First-principles data

MgTa₂N₃ in P6₃/mcm, dilute-limit S incorporation by r²SCAN -> N-site substitutional solution enthalpy of S 1.13 eV, ΔH_sol(S on N site) at saturation 4.15 eV, volume change per S atom substituting for N 10.9 Å^3
Li3In(PO4)2 in C2/m by r²SCAN -> D_calc 3.81 g cm⁻³, E_compound − E_competing phases 18 meV atom⁻¹, E_coh 5.03 eV atom⁻¹
Zn₁₆NbW₇O₃₂(010) slab in C2 by r2SCAN+U -> specific surface energy 0.35 J/m²
Mg₃RhSn(010) slab in Cmcm by r²SCAN -> electron work function 3.45 eV
Cd₅OS₄ in I4̄m2 by HSE06+D3 -> computed smallest direct gap 1.82 eV, computed Eg^SOC 1.80 eV, D_calc 5.23 g cm⁻³, E_compound − E_competing phases 47 meV atom⁻¹
Cu₂Sc₂O₅ in Pna2₁ by r2SCAN+U -> compression modulus 156 GPa
Ti₈N₅ in P4̄m2, dilute-limit P incorporation by r²SCAN -> solution energy of P -0.44 eV, solution enthalpy ΔH_sol of P at the solid solubility limit 2.56 eV, V(cell with one P solute) − V(pristine cell) 14.3 Å^3
Ba₂LaBiO₆ in P2₁/c by HSE -> computed band gap Eg 3.70 eV; vs experimental value: Ba2LaBiO6 (C2/m): band gap = 1.6 eV (optical absorption)
La8Zn7C8Sb in Cm by r²SCAN -> D_calc 5.98 g cm⁻³, E_compound − E_competing phases 39 meV atom⁻¹, E_coh 4.80 eV atom⁻¹, density of states at the Fermi energy 0.64 per eV per atom
TiNbC2 in R-3m, dilute In solute by r²SCAN -> solution energy of In 4.04 eV, solution enthalpy ΔH_sol of In at the solid solubility limit 4.04 eV, V(cell with one In solute) − V(pristine cell) 4.0 Å^3
Hg₄CdSe₅ in I4̄m2 by HSE -> computed band gap Eg 0.12 eV
InGaAl₂O₆ in C2/m by r2SCAN+rVV10 -> D_calc 5.25 g cm⁻³, E_compound − E_competing phases 63 meV atom⁻¹, E_coh 5.66 eV atom⁻¹
Th(TeO₃)₂ in P2₁/c by HSE -> computed band gap Eg 5.03 eV
nickeline (NiAs) in P6₃/mmc by r2SCAN+rVV10 -> enthalpy of formation -0.31 eV atom⁻¹; vs experimental value: formation enthalpy = -73.291 kJ/mol (single crystal, 298.15 K)
LiNb7O12 in P21/c, (011) surface by r²SCAN -> specific surface energy 0.95 J/m²
VNi₄Ge in C2/m by r²SCAN -> D_calc 8.83 g cm⁻³, E_compound − E_competing phases 38 meV atom⁻¹, E_coh 4.76 eV atom⁻¹, density of states at the Fermi energy 0.61 per eV per atom
RhBiSb(100) slab in P2₁/c by the study of adsorption in HSE06+D4 (starting from r2SCAN's structures) -> ΔE_H* (HSE06+D4) -0.27 eV, HSE06-D4 adsorption energy of CO -1.79 eV, hydrogen adsorption energy minus CO adsorption energy from HSE06 with the D4 dispersion correction 1.52 eV
Sc₃IrO₇ in Pm by r²SCAN -> magnetic moment 0.00 Bohr magnetons per atom
Ta₂Ru₃Pd₃ in Pmmm by r²SCAN -> enthalpy of formation -0.32 eV atom⁻¹
Mg₂TeSe in R3m by r2SCAN+rVV10 -> cell volume per atom 29.5 Å^3/atom
3R-TaS₂ in R3m by vdW-DF3-opt2 -> cell volume per atom 19.2 Å^3/atom; vs experimental value: TaS2 (Fmm2): volume = 35.06 Å³/atom (diffraction)
Ca₃In₂O₆ in Pbam by r²SCAN -> D_calc 5.06 g cm⁻³, E_compound − E_competing phases 55 meV atom⁻¹, E_coh 5.11 eV atom⁻¹
Ag₂HgSnTe₄ in I4̄, temperature: 1200 by PET-MAD, by classical dynamics at 300 K -> linear thermal expansivity at room temperature by molecular dynamics using a universal machine-learned force field 7.1 ×10⁻⁶ K⁻¹
IrS₂ in Pnma by r²SCAN -> enthalpy of formation -0.53 eV atom⁻¹; vs experimental value: formation enthalpy = -34.6 kcal/mol (298 K)
SrV₂O₆ in C2/m by r²SCAN -> magnetic moment 0.00 Bohr magnetons per atom
BaMn₂Si₂ in I4/mmm by r²SCAN -> max. atomic moment 3.83 μB, saturation magnetic polarisation Js 0.00 T, spin polarization ratio at the Fermi energy (absolute value) 0.00 %, energy of the lowest non-ferromagnetic order relative to the ferromagnetic state -155 meV per magnetic atom
Ga₂AlN₃ in Cmc2₁, neutral N vacancy (V_N) by r²SCAN -> total magnetic moment difference (cell with one vacancy minus perfect cell) 1 μB
Cr3Si-type Nb₃Si(100) slab by GGA-PBEsol -> specific surface energy 2.42 J/m²
Pb18TiSnO22 in I4 by HSE06+D3 -> cell volume per atom 17.7 Å^3/atom
SnNb₂Si(PO₄)₆ in R3 by r2SCANh -> magnetic moment 0.00 Bohr magnetons per atom
Sc₂SiO₅ in C2/c by HSE -> high-frequency dielectric constant 3.28, lowest optical phonon frequency at Γ 123 cm-1, frequency of the highest optical mode at the Γ point (LO–TO splitting included) 1063 cm-1
Ge3N4 in P31c, Pd on Ge's site by r2SCAN, against HSE06's band edges -> donor transition level below the conduction band minimum 2.68 eV, acceptor ionisation energy (EA − EV) 1.89 eV, deepest defect energy level (above the VBM or below the CBM, whichever is closer) 1.89 eV, defect luminescence band maximum 1.21 eV, classical capture barrier 0.52 eV